## tetragonal RuZrN₂ (P4/mmm)
PW91 results
remark: doubtful: it includes the strain energy of another functional's geometry
E_form: -0.57 eV atom⁻¹

## orthorhombic Pb₈SSe₇ (Amm2)
RPBE results
remark: doubtful: the gap is so narrow that the bands may be inverted
hole effective mass mh* harmonically averaged over directions: 0.095 m_0

## trigonal Al₃PAsSb (P3m1)
DFT-LDA results
shear sound speed (polycrystalline): 3.313 km s⁻¹
Debye temperature derived from elastic moduli: 383.3 K

## TaRuCN (R3m)
SevenNet-l3i5 (machine-learned potential) results
E_form: -0.18 eV atom⁻¹

## InGaAl2O6 (Cm)
MACE-MPA-0 (machine-learned potential) results
volume: 11.3 Å³ per atom

## trigonal Pb₃SSeTe (P3m1)
DFT (PBEsol) results
volume: 29.0 Å³ per atom

## zinc-blende AlP (F4̄3m)
GFN1-xTB (tight binding) results
modulus of rigidity (Hill average): 37.88 GPa
Young's modulus (Voigt–Reuss–Hill average): 96.22 GPa
C11: 103.1 GPa
C12: 53.09 GPa
C44: 50.02 GPa
ν_VRH: 0.270

## Sn2Te3Se (R-3m)
DFT (PBEsol) results
modulus of rigidity (Hill average): 9.29 GPa
Young's modulus (Voigt–Reuss–Hill average): 25.17 GPa
C11: 48.46 GPa
C12: 34.95 GPa
C13: 15.05 GPa
C33: 39.51 GPa

## trigonal CrCuS₂ (P3̄m1)
DFT-LDA results
largest local spin magnetic moment μ_spin: 2.962 μB
expt.: CrCuS2 (R3m): ordered moment 2.37 μB (for Cr, by neutron diffraction)

## rhombohedral ZnCdGe₂O₆ (R3)
DFT (PBEsol) results
static εr: 15.1

## BN, 2D form, isotropic in-plane strain of -1%
DFT (PBE) results
VBM depth below vacuum: 5.78 eV

## tetragonal AgYOS (I4̄m2)
DFT (PBE) results
volume: 18.3 Å³ per atom

## trigonal ZnHgS₂ (P3m1), shear strain of +4.5% between the [11̄00] and [112̄0] directions
Stillinger-Weber (force field) results
strain energy per atom: 4.334 meV atom⁻¹
stress in shear: 1.343 GPa

## bct Si (I4/mmm)
PW91 results
B0: 81 GPa
expt.: Si (diamond, Fd-3m): bulk modulus 97.7 GPa (0 K)

## Cd3SiTe (Pmmm)
MACE-MPA-0 (machine-learned potential) results
remark: doubtful: it relaxed to a cell whose proportions differ from the given one's by over 8%
B0: 36 GPa

## cubic Zr₃HfN₄ (Pm3̄m)
DFT-LDA results
E_form: -2.41 eV atom⁻¹